Computed values

rock salt SbSc in No. 225; MACE-MPA-0 (machine-learned potential); cell volume per atom 25.6 Å3/atom [expt.: volume 25.05 Å³/atom (diffraction)]
cobalt nickel silicide (CoNi<sub>4</sub>Si<sub>10</sub>) in No. 71, biaxial ε<sub>∥</sub> = -2.4%, (001) plane; PBEsol; calculated band gap 0.00 eV
GeO<sub>6</sub>ReSr<sub>2</sub> in No. 164; SevenNet-l3i5 (machine-learned potential) (remark: not the ground state); elastic tensor component C<sub>11</sub> 117.5 GPa; elastic tensor component C<sub>12</sub> 43.42 GPa; elastic tensor component C<sub>13</sub> 53.26 GPa; elastic tensor component C<sub>33</sub> 157.7 GPa; elastic tensor component C<sub>44</sub> -23.47 GPa
HfTiO4 in Pmmm, -2.4% uniaxial strain along [100]; r2SCAN; cell volume per atom 11.4 Å3/atom
nickel germanide (Ni<sub>2</sub>Ge) in No. 194, P = 6 GPa; r2SCAN; DOS within ~0.2 eV of E<sub>F</sub> 0.560 states/eV per atom
intermetallic TaMo<sub>5</sub> in No. 10; SCAN; DOS within ~0.2 eV of E<sub>F</sub> 0.452 states/eV per atom
hafnium tantalum nitride (HfTaN<sub>2</sub>) in No. 187; optB88-vdW; DOS within ~0.2 eV of E<sub>F</sub> 0.326 states/eV per atom; ⟨v<sub>F</sub>⟩ 4.832 10⁵ m/s
W3HfS4Se4 in P-6m2; GFN1-xTB (tight binding); bulk modulus 55 GPa
CoGeNi<sub>3</sub>Si in No. 156, lattice parameters set to PdNi<sub>3</sub>GeSi values; PBEsol; ρλ product along [001] 22.24 10⁻¹⁶ Ω m²
Cd<sub>2</sub>HgS<sub>2</sub>Se in No. 44; PBEsol; bulk modulus 58 GPa
C<sub>9</sub>Si<sub>7</sub> in No. 6; PBEsol; ⟨d⟩ from the C site to its 4 NNs 1.694 Å
PbSiO3 in Pm-3m, on the lattice of PbGeO3; vdW-DF2; bulk modulus 68 GPa [expt.: unstrained PbSiO3 (P2/c): bulk modulus 52 GPa (synchrotron X-ray diffraction in a diamond anvil cell with helium)]